[r2SCAN meta-GGA] Ru₄Sc₄Sr [No. 129]: formation energy = -0.4 eV per atom
[r2SCAN meta-GGA] Ni₁₃Tm₆Zn₃ [No. 166]: formation energy = -0.5 eV per atom
[r2SCAN meta-GGA] MnO₃V₂ [No. 63]: formation energy = -2.1 eV per atom
[r2SCAN meta-GGA] Pd₂SiZn [No. 4]: formation energy = -0.6 eV per atom
[HSEsol] BaPbTi2O6 [I4mm]: formation energy = -2.9 eV per atom
[r2SCAN meta-GGA] Tb4Zr2N5 [P3m1]: formation energy = -1.8 eV per atom
[r2SCAN meta-GGA] Mo₇O₂₄Te [No. 1]: formation energy = -1.9 eV per atom
[GGA-PBEsol] C₁₅Ca₂Th₂Y₈ [No. 10]: formation energy = -0.3 eV per atom
[r2SCAN meta-GGA] TaN (tantalum nitride) [No. 174]: formation energy = -1.3 eV per atom [observed: TaN (hexagonal): formation enthalpy -251 kJ/mol (298 K)]
[r2SCAN+rVV10] N₂₄NaSi₁₂TiW₅ [No. 6]: formation energy = -1.2 eV per atom
[r2SCAN meta-GGA] AlBeLiS₄Zn [No. 7]: formation energy = -1.3 eV per atom
[r2SCAN+rVV10] GaIn₇S₈ [No. 6]: formation energy = -0.7 eV per atom
[r2SCAN+rVV10] Bi5Se8 [R-3m]: formation energy = -0.4 eV per atom
[r2SCAN+rVV10] tetragonal YOCl [P4/nmm]: formation energy = -3.5 eV per atom [observed: formation enthalpy -1020 kJ/mol (powder, 298 K, oxide melt drop solution calorimetry)]
[HSEsol] MgF₂ (magnesium fluoride) [No. 162]: formation energy = -3.7 eV per atom [observed: MgF2 (P42/mnm): formation enthalpy -1124 kJ/mol, or -3.883 eV/atom (quoted CODATA key value)]
[r2SCAN+rVV10] Ga3Al11O18 [R32], no spin: formation energy = -2.9 eV per atom
[r2SCANh] Ag₁₁Ge₆Hg₆InS₂₄ [No. 1]: formation energy = -0.3 eV per atom
[r2SCAN meta-GGA] Ruddlesden-Popper CoO₄Sr₂: formation energy = -2.3 eV per atom
[HSE06 hybrid DFT] alpha-GaPO4 [P3121]: formation energy = -2.2 eV per atom [observed: formation enthalpy -1413 kJ/mol (trigonal)]
[r2SCAN meta-GGA] Al₃GeNi₄ [No. 229]: formation energy = -0.5 eV per atom
[r2SCAN meta-GGA] BGe₁₅Nb₃₁V [No. 8]: formation energy = -0.5 eV per atom
[r2SCAN meta-GGA] Ag₃In₂Mn [No. 6]: formation energy = 0.0 eV per atom
[r2SCAN meta-GGA] AsCaGe₁₆Mg₁₅N₃₁ [No. 1]: formation energy = -0.7 eV per atom
[r2SCAN meta-GGA] Ba₂Bi₃La₂ [No. 166]: formation energy = -1.1 eV per atom
[r2SCAN meta-GGA] monoclinic cobalt monogermanide [No. 12]: formation energy = 0.0 eV per atom
[r2SCANh] IrLaO₃₂Sr₁₅Ti₇ [No. 6]: formation energy = -3.3 eV per atom
[r2SCAN meta-GGA] CTaTi [No. 166]: formation energy = -0.7 eV per atom
[r2SCAN meta-GGA] B₅CsF₂₀Mg₂ [No. 160]: formation energy = -3.2 eV per atom
[r2SCAN meta-GGA] ReW₃Zr₂ [No. 166]: formation energy = -0.2 eV per atom
[HSE06 hybrid DFT] AgAu₂O₆Sc₃ [No. 63]: formation energy = -2.4 eV per atom
[r2SCAN meta-GGA] HfTa2C2 [P-3m1]: formation energy = -0.7 eV per atom
[r2SCAN+U+rVV10] PbTi4Ge6MoF32 [Pm]: formation energy = -2.8 eV per atom